CuCl in Pm-3m
functional: GFN1-xTB (tight binding)
volume: 15.7 Å³ per atom
expt.: CuCl (P63mc): volume = 21.25 Å³/atom (diffraction)

CrZrCN in R3m, biaxial ε$_∥$ = -1.5%, (0001) plane
functional: DFT-PBEsol
remark: not the ground state
density of states within about 0.2 eV of the Fermi level: 0.634 states/eV per atom
mean Fermi velocity: 2.795 10⁵ m/s
spin polarisation near the Fermi level: 51.89 %
largest spin moment on one atom: 2.035 μB
energy relative to the unstrained cell: 7.840 meV/atom
mean in-plane stress, positive in tension: -7.630 GPa